r²SCAN run on rhombohedral Sc4RhNi2Zn [R-3m], Ga-on-Zn substitution (Ga_{Zn}), 1-in-4 replacement finished: average DOS within approximately ±0.4 eV of the Fermi level = 0.609 states/eV per atom
HSE06 run on monoclinic Ba3Sn2O7 [P2/m], K-on-Ba substitution (K_{Ba}) (8-fold site), 1-in-6 replacement (remark: doubtful: the cell isn't fully relaxed) finished: calculated max. energy gap near EF = 2.579 eV, calculated energy separation between the highest filled and lowest empty states = 0.000 eV, net spin magnetic moment per cell = 1 μ_B, highest spin moment of any atom = 0.434 μ_B
DD-r2SCANH run on tetragonal Ga2Te5 [I4/m], Sn-on-Te substitution (Sn_{Te}) (4-fold site), 1-in-20 replacement finished: calculated max. energy gap near EF = 1.462 eV, calculated energy separation between the highest filled and lowest empty states = 1.462 eV [experimental value: Ga2Te5 (I4/m): smallest direct gap = 1.36 eV (film, optical absorption corrected for scattering)]
PET-OMat-S (machine-learned potential) run on monoclinic Au4Sn2Bi3(010) surface [C2/m], thickness t = 4.2 Å finished: E_surf = 0.3 J m⁻²